First-principles data

Task: estimate the DFT-LDA result for Ca2BiTaO6 (space group #87) (at 10 GPa).
Answer: theoretical band gap 2.31 eV

Q: What does GGA-PBE give for Co2Ge (space group Pnma) (-1.5% uniaxial strain along [100])?
A: The lattice constant a is 4.962 Å, the lattice constant b is 3.850 Å, the lattice constant c is 7.242 Å, the density is 9.146 g/cm³, the mean distance to the nearest neighbour is 2.376 Å and the shortest distance from Co to its first shell of neighbours is 2.358 Å.
When Co2Ge (orthorhombic Co2Si-type, Pnma) is measured, a = 5.02, b = 3.82, c = 7.26 Å (XRD, on the paper's own axes). When unstrained Co2Ge (hexagonal, P63/mmc) is measured, the density is 8.91 g/cm³ (theoretical).

Q: What does PBE+U give for ZnVF5 (space group #15)?
A: The magnetic moment is 0.29 μB/atom.

Task: estimate the DFT-LDA result for GaAlN2 (space group #156) (+0.8% biaxial strain in the (0001) plane).
Answer: electron effective mass 0.25 m_e

Task: estimate the GGA-PBEsol result for Rb2TaNbO6 (space group #225).
Answer: Poisson's ratio (Hill average) 0.232, longitudinal speed of sound in a polycrystal 7.264 km/s, transverse speed of sound in a polycrystal 4.292 km/s and elastic Debye temperature 601.2 K

Task: estimate the GGA-PBEsol result for Au4In7Bi (space group #38).
Answer: density of states within about 0.4 eV of the Fermi level 0.351 states/eV per atom

Task: estimate the rev-vdW-DF2 result for SnPtS2Se2 (space group #156).
Answer: volume 22.1 Å³/atom

Q: What does rev-vdW-DF2 give for TaSn2S6 (space group #164) (at 3 GPa)?
A: The volume is 20.2 Å³/atom.

Task: estimate the GGA-PBE result for In4GaPSb4 (space group #8) (-1% biaxial strain in the (010) plane).
Answer: lattice constant a 14.89 Å, lattice constant b 4.570 Å, lattice constant c 10.99 Å, density 5.360 g/cm³, mean distance to the nearest neighbour 2.676 Å and shortest distance from Sb to its first shell of neighbours 2.668 Å

Task: estimate the r²SCAN result for Ba2ZrSnO6 (space group #123) (+1% uniaxial strain along [100], other dimensions held).
Answer: mean distance to the nearest neighbour 2.250 Å, shortest distance from Ba to its first shell of neighbours 2.924 Å and longest distance from Ba to its first shell of neighbours 2.983 Å

Q: What does GGA-PBE give for SiCO4 (space group P21) (+2.4% biaxial strain in the (001) plane)?
A: The theoretical smallest direct gap is 6.007 eV.

Q: What does GGA-PBE give for fluorite zirconium oxide?
A: The bulk modulus is 239 GPa.
In experiments on ZrO2 (cubic, Fm-3m), the bulk modulus is 239 GPa (film, nanostructure, nanocrystalline, 5-10 nm grains, stabilizer-free, derived from indentation, nanoindentation).

Q: What does DFT-LDA give for WMo3Se3Te5 (space group #6)?
A: The theoretical band gap is 0.00 eV.

Q: What does B3LYP give for CsCl-type CsAu (space group Pm-3m)?
A: The theoretical band gap is 1.83 eV.
Experiment gives it an optical gap of 2.6 eV (CsCl type, 298 K).

Q: What does GGA-PBEsol give for an atomically thin sheet of BiSb3Te6?
A: The lattice constant a is 4.261 Å, the lattice constant b is 7.394 Å, the mean distance to the nearest neighbour is 3.009 Å, the height between the outermost atoms is 7.409 Å, the shortest distance from Te to its first shell of neighbours is 2.946 Å and the longest distance from Te to its first shell of neighbours is 3.199 Å.

Task: estimate the GGA-PBEsol result for Co4HfZrSi4 (space group #65).
Answer: volume 13.1 Å³/atom

Task: estimate the PET-OMat-S (machine-learned potential) result for niobium monophosphide (space group #109) (+0.75% biaxial strain in the (001) plane).
Answer: energy relative to the unstrained cell 1.978 meV/atom and mean in-plane stress, positive in tension 2.595 GPa

Task: estimate the GGA-PBE result for Fe2PtPd (space group #47).
Answer: formation energy -0.15 eV/atom

Task: estimate the r²SCAN result for an atomically thin sheet of platinum(IV) selenide (+4.8% biaxial strain in its plane).
Answer: electron affinity 4.65 eV

Task: estimate the GGA-PBEsol result for Sr2CeWS6 (space group #123) (at 4 GPa).
Answer: volume 23.2 Å³/atom

Q: What does r²SCAN give for PbHfO2S (space group #123) (at 6 GPa) (remark: doubtful)?
A: The hole mass (harmonic mean over directions) is 0.280 m_e.

Task: estimate the PBE+U result for MgMnBO4 (space group Ccc2).
Answer: volume 12.2 Å³/atom

Q: What does GGA-PBEsol give for GaAlBi2 (space group #156)?
A: The lattice constant a is 4.472 Å, the lattice constant c is 7.357 Å, the density is 6.707 g/cm³, the mean distance to the nearest neighbour is 2.742 Å, the shortest distance from Bi to its first shell of neighbours is 2.742 Å and the longest distance from Bi to its first shell of neighbours is 2.766 Å.

Task: estimate the B3LYP result for Al3NP2 (space group P3m1) (-1.5% biaxial strain in the (0001) plane).
Answer: theoretical smallest direct gap 1.337 eV